Computed values

InGaSSe (#160), atomically thin sheet, 1 layer | PBE+D3 | formation energy from the elements -0.54 eV atom⁻¹
AuCuSn2 intermetallic (#58), (0 0 1) face, 6.4 Å film | GGA-PBEsol | density of states within about 0.2 eV of the Fermi energy 0.660 states/eV per atom
tantalum niobium nitride (TaNbN2) (#25) | r²SCAN | density of states within about 0.4 eV of the Fermi energy 0.067 states/eV per atom
yttrium niobium oxide (YNbO4) (#13), (0 0 1) face, 10.5 Å film | GGA-PBEsol | E_vac − E_VBM 7.22 eV
GeSi4C5 (#156), Sb(Ge) center, 1 in 4 | TPSS | calculated widest DOS gap near the Fermi level EF 1.698 eV | calculated occupied-unoccupied gap 0.000 eV
PtFeCo5Ni intermetallic (#71) | PET-OMat-S (machine-learned potential) | B0 188 GPa
ilmenite-type NaNbO3 (R-3), (10-11) surface, 4.4 Å film | GGA-PBE | E_vac − E_VBM 6.16 eV
alpha-GeS | LDA (remark: doubtful) | harmonic mean of the directional hole effective masses 0.475 m_0 [expt.: hole mass = 1.59 m_e (orthorhombic layered, along b, 77 K, ARPES)]
tin lead sulfide (SnPb2S3) (#139) | r²SCAN (remark: doubtful: it includes the strain energy of another functional's geometry) | formation energy from the elements -0.60 eV atom⁻¹
ZrSiC2 (#160), B(C) center (next to 1 Si), under +3.6% of biaxial strain in the (0001) plane (on the ordered crystal's own axes), 1 in 14 | LDA (remark: doubtful: it includes the strain energy of another functional's geometry) | energy of substitution 2.17 eV
tetragonal Cu2S, (0 0 1) face, 5.2 Å film | GGA-PBEsol | surface energy per unit area 0.61 J/m²
CdHgSSe (R3m), (11-20) surface, 8.5 Å film | GGA-PBE | E_vac − E_CBM 4.52 eV
diamond-cubic Ge (#227), (1 1 1) face, 9.9 Å film, hydrogen-capped | GGA-PBE | surface energy γ relative to the bulk crystal and gas-phase H2 0.307 J/m²
cadmium mercury zinc selenide (Cd3HgZnSe5) (#1) | HSE06+D3(BJ) | calculated widest DOS gap near the Fermi level EF 1.226 eV | calculated occupied-unoccupied gap 1.226 eV
PbSiGe2 (#160) | GGA-PBE | density of states within about 0.4 eV of the Fermi energy 0.182 states/eV per atom
KNaAg4S3 (Cm) | r²SCAN (remark: doubtful: the gap is so narrow that the bands may be inverted) | harmonic mean of the directional hole effective masses 0.251 m_0
magnesium cadmium zinc oxide (MgCd2ZnO4) (#47) | r²SCAN | ρ_calc 6.794 g/cm³ | average nearest-neighbor distance ⟨dNN⟩ 2.255 Å | cell length a 3.202 Å | unit cell dimension b 4.520 Å | cell length c 6.391 Å | average bond length from Mg to its 6 closest atoms 2.251 Å
diamond cubic Si, Cu(i)^× center, 32-atom cell | GGA-PBE | maximum displacement of a host atom from its unrelaxed position 0.068 Å
B2 MgAu | RPBE+D3 | density of states within about 0.2 eV of the Fermi energy 0.281 states/eV per atom | average electron speed at the Fermi level 13.45 10⁵ m/s
MoRu (P-6m2), neutral Ru vacancy, 36-atom cell | GGA-PBE | density of states within about 0.4 eV of the Fermi energy 0.965 states/eV per atom
zirconium titanium silicide (ZrTiSi4) (#38), (0 1 0) face, 3.6 Å film | LDA | density of states within about 0.2 eV of the Fermi energy 0.959 states/eV per atom
Mg14AlBi intermetallic (#187), V(Mg)^× center (next to 2 Al and 10 Mg), 32-atom cell | PBE+D3(BJ) | density of states within about 0.4 eV of the Fermi energy 0.408 states/eV per atom
silver iron arsenide (AgFeAs) (#129), (0 0 1) face, 6.1 Å film | GGA-PBE (remark: doubtful) | average nearest-neighbor distance ⟨dNN⟩ 2.523 Å | slab thickness between the outermost nuclei 3.904 Å | shortest nearest-neighbor distance 2.403 Å
Sb4S3Te3 (Cm) | PET-OMAD-S+D3(BJ) (machine-learned potential) | volume per atom 26.0 Å³/atom
indium gallium selenide (InGaSe2) (#6), atomically thin sheet, 2 layers | rVV10 | E_vac − E_CBM 4.62 eV
GaP (P3m1), Ge substituting for Ga, 1 in 18 | GGA-PBEsol (remark: doubtful) | energy of substitution 1.43 eV
Ir2Pd intermetallic (#139), (1 0 0) face, 4.1 Å film | GGA-PBEsol (remark: doubtful: it includes the strain energy of another functional's geometry) | surface energy per unit area 2.86 J/m²
PtAgCu3 intermetallic (#160) | GGA-PBE | lowest zone-center optical phonon frequency (negative if imaginary) 47.83 cm^-1
hcp Ni (#194), (0001) face, 15.9 Å film | LDA | surface energy per unit area 2.42 J/m² [expt.: Ni (Fm-3m): mean surface energy = 1.9 J/m² (solid-vapour, near melting point)]
β-SbO2, (0 0 1) face, 6.5 Å film | GGA-PBEsol | electron work function 5.10 eV
face-centered cubic Pt | GGA-PBEsol | volume per atom 15.0 Å³/atom [expt.: volume = 15.08 Å³/atom (diffraction)]
indium gallium arsenide (InGa2As3) (#44), (1 0 0) face, 4.1 Å film | GGA-PBEsol | surface energy per unit area 0.52 J/m²